DFT results

Calculations on tetragonal strontium nickel molybdate (+3% [100] uniaxial strain) with DFT (PBEsol) yield a largest local magnetic moment (spin contribution) of 1.547 Bohr magnetons. When unstrained Sr2NiMoO6 (I4/m) is measured, the ordered moment is 1.88 μB (for Ni, 20 K, neutron powder diffraction). With DFT (r2SCAN), we obtain for MoSe4V in #187 a largest local magnetic moment (spin contribution) of 1.067 Bohr magnetons. With DFT (PBEsol), we obtain for O6Ti3V in #146 (+0.75% [11-20] uniaxial strain) a largest local magnetic moment (spin contribution) of 1.584 Bohr magnetons, a strain energy of 0.313 meV per atom and a uniaxial stress (tension positive) of 1.598 GPa. With PBE+U, we obtain for FeLi3Mn4O8 in #2 a largest local magnetic moment (spin contribution) of 4.420 Bohr magnetons.